Simulation summary

monoclinic Nb5N2 in P2_1 | r²SCAN | calculated band gap: 0.00 eV
rhombohedral MoNbBa2O6 in R-3m | HSE | calculated band gap: 1.14 eV
TlMg2OsO6 in P-31c | HSE | calculated band gap: 2.19 eV
cubic strontium chloride | HSE | calculated band gap: 6.59 eV [measured: band gap 7.5 eV (Cl K and L2)]
orthorhombic Ti2ZrSi in Cmcm | r²SCAN | calculated band gap: 0.00 eV
CuZr2MoN4 in P63/mmc | r²SCAN | calculated band gap: 0.00 eV
tetragonal SrPbSe2O8 in I-4 | HSE | calculated band gap: 5.00 eV
tetragonal MoCrO4 in I4_1md | r2SCAN+U | calculated band gap: 0.96 eV
KSrRhNbO6 in Fddd | GGA-PBEsol | calculated band gap: 0.00 eV
tetragonal OsTm4Te3 in I4/mmm | r2SCAN+rVV10 (remark: 4f levels left out) | calculated band gap: 0.00 eV
NiAu2ZrO4 in P-1 | r2SCAN+U | calculated band gap: 1.89 eV
rhombohedral calcium zirconium borate in R-3 | r²SCAN | calculated band gap: 5.04 eV